WC-type TaC in P-6m2 | r²SCAN | average volume per atom 11.6 Å^3/atom; vs observed: TaC (Fm-3m): volume 11.04 Å³/atom (diffraction)
hexagonal Au2 Bi2 Cs1 La1 in P63/mmc, hexagonal | r²SCAN | average volume per atom 34.1 Å^3/atom
orthorhombic Au2 Nb2 Re1 Ru1 in Pmma, orthorhombic | r²SCAN | average volume per atom 16.5 Å^3/atom
hexagonal Ge1 Ni4 Y1 in P-6m2, hexagonal | r²SCAN | average volume per atom 13.9 Å^3/atom